[r²SCAN] Bi2MnLu6 [P-62m]: formation enthalpy = -0.5 eV per atom
[r²SCANh] Ba2BiScO6 [Fm-3m]: formation enthalpy = -2.7 eV per atom
[r²SCAN] Cu3(OH)2F4 [P21/c]: formation enthalpy = -1.4 eV per atom
[r²SCAN+U] WCrOF4 [P-1]: formation enthalpy = -2.5 eV per atom
[r²SCAN] carobbiite (KF): formation enthalpy = -2.9 eV per atom; vs experiment: formation enthalpy -567 kJ/mol (298.15 K, National Bureau of Standards evaluated thermochemical data)
[r²SCAN] Fe2RhPd [I4/mmm]: formation enthalpy = -0.1 eV per atom
[r²SCAN] Li2PtPb [F-43m]: formation enthalpy = -0.5 eV per atom
[r²SCAN] Cd4SrBa [Imm2]: formation enthalpy = -0.4 eV per atom